First-principles data

W2MoSe3Te3 [P3m1, #156] by rev-vdW-DF2 => density of states within about 0.2 eV of the Fermi level 0.364 states/eV per atom
indium sulphide [R-3c, #167], +5.4% shear strain between [11-20] and [1-100] by HSE06 => calculated band gap 1.44 eV [experiment: unstrained In2S3 (I41/amd): band gap 2.12 eV (powder, optical characterisation)]
Au3Ag2MgCa [C2, #5] by HSE12s => calculated band gap 0.00 eV
HfW4Se5Te5 [P3m1] by rev-vdW-DF2 => calculated band gap 0.00 eV
GaAgMgBa [R3m, #160] by PET-OMAD-S (machine-learned potential) => lowest optical phonon at the zone centre (negative if imaginary) 60.08 cm⁻¹
fct FePt, +1.6% biaxial strain in the (001) plane by PET-OMat-S (machine-learned potential) (remark: not the ground state) => volume 13.1 Å³ per atom [experiment: unstrained FePt (P4/mmm): volume 13.70 Å³/atom (diffraction)]
cubic tungstic oxide, +3% shear strain between [110] and [001] by HSE06 => mean distance to the nearest neighbour 1.895 Å, shortest distance from O to its first shell of neighbours 1.895 Å, longest distance from O to its first shell of neighbours 1.895 Å
Ba2UCdO6 [Fm-3m] by PBEsol (remark: doubtful) => hole mass (harmonic mean over directions) 1.139 m_e
Li2TlGaSe4 [I-42m], +1.5% shear strain between [001] and [110] by r2SCAN => hole mass (harmonic mean over directions) 0.403 m_e, energy relative to the unstrained cell 0.186 meV/atom, shear stress 0.273 GPa
Al3Co2W3 [P-62m, #189], -1.2% biaxial strain in the (11-20) plane by PBEsol => volume 14.0 Å³ per atom
Zn2PdCuTi8 [I4/mmm, #139] by PBEsol => energy of formation -0.23 eV per atom
CoCu [P-3m1], at 15 GPa by MVS => density of states within about 0.2 eV of the Fermi level 0.602 states/eV per atom, spin polarisation near the Fermi level -58.16 %, largest spin moment on one atom 1.779 μB
Cd8Se3Te5 [P3m1, #156] by PBEsol => calculated smallest direct gap 0.233 eV
Mg3Pd4Al2 [P-3m1] by optB86b-vdW (remark: doubtful: it includes the strain energy of another functional's geometry) => energy of formation -0.72 eV per atom
SrAg2SnSe4 [I-42m], on the lattice of CaAg2SnSe4 by HSE06 => calculated smallest direct gap 1.668 eV
hcp Cd [P63/mmc], at 3 GPa by optB88-vdW => density of states within about 0.2 eV of the Fermi level 0.298 states/eV per atom
Sr2Ca2Si3GeN4 [Pm] by MS-B86bl => density of states within about 0.4 eV of the Fermi level 0.185 states/eV per atom
Al2CoSO8 [Cmmm, #65] by HSE06 => largest spin moment on one atom 0.893 μB
SnSc4SbTe2 [P2/m, #10] by MACE-MPA-0 (machine-learned potential) => volume 25.8 Å³ per atom
Ga4Y [P2_1/m, #11] by LDA => density of states within about 0.2 eV of the Fermi level 0.254 states/eV per atom
B2Br3I3 [Pm, #6], at 4 GPa by HSE06+D3 => volume 27.9 Å³ per atom
Zr7Hf2C6 [P1, #1] by PET-OMAD-S (machine-learned potential) (remark: without LO-TO splitting) => top optical phonon 593 cm⁻¹
RuSb [Pnma, #62], +1.6% biaxial strain in the (010) plane by r2SCAN => density of states within about 0.2 eV of the Fermi level 0.842 states/eV per atom, energy relative to the unstrained cell 3.287 meV/atom, mean in-plane stress, positive in tension 1.654 GPa
Ni6UGe6 [P6/mmm, #191] by SevenNet-l3i5 (machine-learned potential) => shear modulus (Hill average) 44.07 GPa, Young's modulus (Hill average) 119.3 GPa, elastic constant C11 181.9 GPa, elastic constant C12 106.4 GPa, elastic constant C13 90.38 GPa, elastic constant C33 307.3 GPa
Al3Ga5Se5S3 [P3m1, #156] by LDA => calculated band gap 0.99 eV
sodium metagallate [R-3m, #166] by r2SCAN (remark: doubtful) => hole mass (harmonic mean over directions) 1.289 m_e
Ag2Au7 [P-31m, #162] by HSE06 => calculated band gap 0.00 eV
HfTiScN [P-3m1, #164] by PBEsol => density of states within about 0.2 eV of the Fermi level 0.717 states/eV per atom, shear modulus (Hill average) 60.38 GPa, Young's modulus (Hill average) 156.3 GPa, elastic constant C11 249.9 GPa, elastic constant C12 99.80 GPa, elastic constant C13 55.16 GPa
Sn2AuTe3 [Immm, #71] by PBEsol => volume 27.5 Å³ per atom
Ag2Mn [C2/m, #12], +1.5% biaxial strain in the (010) plane, other dimensions held by PBEsol+DMFT => largest lasting moment of a d shell in the paramagnet 3.826 μB, largest instantaneous moment of a d shell 3.900 μB
IrSc2Mg [P4/mmm, #123] by PBEsol => density of states within about 0.2 eV of the Fermi level 0.616 states/eV per atom, mean Fermi velocity 3.914 10⁵ m/s
CsFe2Sb2 [I4/mmm] by optB88-vdW (remark: doubtful: it includes the strain energy of another functional's geometry) => energy of formation -0.08 eV per atom